Computed values

We ran r2SCAN on a neutral native P interstitial (P_i) in CsMn2P2 [I4/mmm] (25-atom simulation cell) (remark: doubtful: the run may have ended in a false, metastable or unconverged electronic or spin state) and found that its average DOS within approximately ±0.4 eV of the Fermi level is 0.550 states/eV per atom, its spin polarization near the Fermi level is -46.17 %, its net spin magnetic moment per cell is 17.57 μ_B and its largest on-site spin moment is 1.988 μ_B.
We ran r2SCAN+rVV10 on a two-dimensional crystal of Sb2SSeTe [R3m] (2-layer) (remark: doubtful) and found that its conduction band minimum below the vacuum level is 5.12 eV.
We ran revTPSS on Li2CoCl4 [Cmmm] and found that its largest on-site spin moment is 2.563 μ_B. Experimentally, it has an ordered moment of 2.1 μB (for Co, 1.5 K, zero-field neutron powder diffraction).
We ran PBEsol on a two-dimensional crystal of BiBr3 and found that its ionization energy is 7.16 eV.
When P on the O site (P_O) (site 2 of 2) in SrTiO3 [P4/mmm] (1-in-18 doping, with +1% equibiaxial strain parallel to (001)) is calculated with PBEsol, the net spin magnetic moment per cell is 1 μ_B and the largest on-site spin moment is 0.303 μ_B.
When As on the Sn site (As_Sn) (site 1 of 2) in Ag11CuSn4 [Fmm2] (sublattice concentration 1/8) is calculated with MACE-MPA-0 (machine-learned potential), the energy of substitution is 0.35 eV.
We ran LDA on Te on the Sb site (Te_Sb) in Ga2PSb [P3m1] (sublattice concentration 1/9) (remark: doubtful: it includes the strain energy of another functional's geometry) and found that its energy of substitution is 0.10 eV.
We ran r2SCAN on Cd2SnSe3 [P-3m1] (remark: doubtful) and found that its average DOS within approximately ±0.4 eV of the Fermi level is 0.065 states/eV per atom.
When FeNiSi2(0 0 1) surface [P21] (film thickness 4.5 Å) is calculated with PBE (remark: doubtful), the surface energy per unit area is 1.56 J m-2.
We ran PBE on a two-dimensional crystal of BN [P-6m2] (2-layer) (remark: doubtful) and found that its conduction band minimum below the vacuum level is 1.40 eV. Measurements on BN (cubic, F-43m) find an electron affinity of -0.3 eV.
We ran LDA on a two-dimensional crystal of Mo3WSe8 (remark: doubtful: it includes the strain energy of another functional's geometry) and found that its mixing enthalpy ΔH_mix with respect to MoSe2 and WSe2 in the same 2D structure is -1.205 meV/atom.
We ran r2SCAN on Sn3CGe2 [P3m1] and found that its mean atomic volume is 24.4 A^3/atom.
When rock-salt ZnO [Fm-3m] is calculated with PBEsol, the computed bandgap energy is 0.69 eV. In the lab, ZnO (wurtzite, P63mc) shows a band gap of 3.37 eV.
When the (110) surface of VMn [Pm-3m] (6.0 Å film) is calculated with revPBE (remark: doubtful), the WF is 4.69 eV.
When a two-dimensional crystal of Sn3SiS8 [C2/m] (1-layer) is calculated with PBE+D3(BJ), the cleaving energy is 0.33 J m-2.
When Sc2TaNbO8 [Cm] is calculated with r2SCAN (remark: doubtful: the cell and its end members may not have kept one structure), the excess enthalpy over a mechanical mixture of Cmc21 ScTaO4 and Cmc21 ScNbO4 is 1.184 meV/atom.
We ran PBEsol on CaC2-II(0 1 0) surface (film thickness 4.1 Å) and found that its conduction band minimum below the vacuum level is 2.57 eV.
When a (11-20) film of ZrB2 (about 8 Å thick) is calculated with WC, the average DOS within approximately ±0.2 eV of the Fermi level is 0.424 states/eV per atom.
We ran r2SCAN on a neutral Ni-on-Te antisite in NiTe2 [Pa-3] (24-atom cell, Te-rich) (remark: doubtful: it includes the strain energy of another functional's geometry) and found that its ΔE_f is 2.29 eV.
When a neutral Mo antisite on the Cr site (Mo_Cr) in WMo2CrN4 [P-3m1] (supercell size: 32 atoms, reference: pure elements) is calculated with PBE, the ΔE_f is 0.47 eV.
When Ru on the Co site (Ru_Co) in CoPtCu [P3m1] (25% Ru-doped) is calculated with rSCAN, the average DOS within approximately ±0.4 eV of the Fermi level is 0.720 states/eV per atom, the spin polarization near the Fermi level is -46.62 %, the net spin magnetic moment per cell is 8.229 μ_B and the largest on-site spin moment is 2.040 μ_B.
When Ti4NbAl2C3 [R3m] is calculated with PET-MAD-S 1.6 (machine-learned potential), the single-crystal elastic constant C44 is 130.8 GPa.
When K2RbCl3(1 1 0) surface [I4/mmm] (film thickness 6.3 Å) is calculated with PBEsol, the conduction band minimum below the vacuum level is 1.24 eV.
When CoNiSi2(0 1 0) surface [Pmc21] (film thickness 17.2 Å) is calculated with rev-vdW-DF2, the average DOS within approximately ±0.2 eV of the Fermi level is 0.416 states/eV per atom.